- RbBSe₃ in P2₁/c, +1.6% biaxial strain in the (100) plane: r2SCAN meta-GGA V/N 28.3 Å3/atom [experimental value: unstrained RbBSe3 (P21/c): volume = 26.77 Å³/atom (diffraction)]
- Ga3AlP2As2 in Fmm2: GFN1-xTB (tight binding) V/N 22.7 Å3/atom
- WCoP in Pnma, +1.5% biaxial strain in the (001) plane: WC V/N 12.2 Å3/atom
- Sn₃Pb₂BaO₉ in P4/mmm: DFT (PBE) V/N 14.3 Å3/atom